Calculations on PbHgCu$_2$Se$_2$Te$_2$ [No. 5] (uniaxial strain ε = -2% along [001]) with PET-MAD-S 1.6 (machine-learned potential) yield an elastic strain energy of 0.877 meV/atom and a σ (uniaxial, tension positive) of -0.455 GPa.

With WC, we obtain for Cu$_2$Te$_2$Se [No. 12] (fixed Ag$_2$Te$_2$Se cell) a DOS within ~0.2 eV of E$_F$ of 0.714 states/eV per atom.

With WC, we obtain for Mo$_3$Ti [No. 225] (5 GPa) a DOS within ~0.2 eV of E$_F$ of 0.778 states/eV per atom and a mean Fermi speed of 5.843 10⁵ m/s.

With DFT (PBEsol), we obtain for SnNiAu$_2$ [No. 123] a mean atomic volume of 17.0 A^3/atom.

With DFT (PBEsol), we obtain for CsAs4N3O6 [P6/mmm] an average electron effective mass of 0.43 m0.

Calculations on W$_2$Hf [No. 194] with hybrid DFT (HSE06) yield a theoretical band gap E$_g$ of 0.00 eV.

Calculations on C8H9N3O2Se2 [P-1] with rVV10 yield a mean atomic volume of 10.7 A^3/atom.

Calculations on Lu4CSe3 [Cmmm] with DFT (r2SCAN) yield a mean atomic volume of 20.6 A^3/atom.

Calculations on Ni$_3$Sr$_4$P [No. 25] with PET-OMat-S (machine-learned potential) yield a bulk modulus B$_0$ of 32 GPa.

With MS0, we obtain for PbSn2ZnTe4 [Pmm2] (remark: doubtful: it includes the strain energy of another functional's geometry) a ΔH$_f$ of -0.20 eV per atom.

With r²SCAN+rVV10, we obtain for Cu$_2$Ta$_3$ [No. 139] a DOS within ~0.2 eV of E$_F$ of 0.520 states/eV per atom.

With DFT (PBEsol), we obtain for Al$_4$CuMn$_3$ [No. 47] ((001) biaxial strain, ε = -1.2%) a mean atomic volume of 12.2 A^3/atom.

Calculations on Pd$_5$Pt$_2$Fe$_2$Mn [No. 99] ((001) biaxial strain, ε = -0.8%) with DFT (PBEsol) yield a mean atomic volume of 13.9 A^3/atom.

Calculations on CTe$_2$ [No. 60] (1 GPa) with PET-OMat-S+D3(BJ) (machine-learned potential) yield a mean atomic volume of 27.5 A^3/atom.

Calculations on beta-CuCNS [No. 160] (uniaxial strain ε = +0.8% along [11-20]) with hybrid DFT (HSE06) yield a mean atomic volume of 18.1 A^3/atom. Measurements on unstrained CuCNS (Pbca) find a volume of 16.53 Å³/atom (diffraction).

Calculations on LuSe$_3$ [No. 63] with r²SCAN+D3(BJ) yield a ΔH$_f$ of -1.29 eV per atom.

Calculations on Hf3Ti3CN2 [P31m] with DFT (PBEsol) (remark: without LO-TO splitting) yield an ω$_{max}$(Γ) of 624 cm⁻¹.

With BLYP, we obtain for AgNi$_3$ [No. 221] a mean atomic volume of 13.3 A^3/atom.

Calculations on CuRuCaSi$_2$ [No. 22] (ordered F222 structure) with MACE-MPA-0 (machine-learned potential) yield a mean atomic volume of 16.8 A^3/atom.

Calculations on BiAuCa [No. 186] with LAK yield an optical reflectivity at a wavelength of 589 nm of 53.63 %, an index of refraction n for 589 nm light of 4.179, an absorption index k at 589 nm of 3.038, an index of refraction n for 193 nm light of 1.020 and an absorption index k at 193 nm of 2.020.

Calculations on NiCo$_2$HfSi$_5$ [No. 156] (uniaxial strain ε = -0.8% along [0001]) with MACE-MPA-0 (machine-learned potential) yield a mean atomic volume of 14.2 A^3/atom.

With HISS, we obtain for Ga5B3N7P [P3m1] a DOS within ~0.4 eV of E$_F$ of 0.047 states/eV per atom.

Calculations on N$_3$Cl [No. 36] with HSE06+D3 (remark: doubtful) yield a hole effective mass (harmonic mean over directions) of 6.431 m0.

Calculations on Sr2Au2Bi [P4/mbm] with MACE-MPA-0 (machine-learned potential) yield a ΔH$_f$ of -0.77 eV per atom.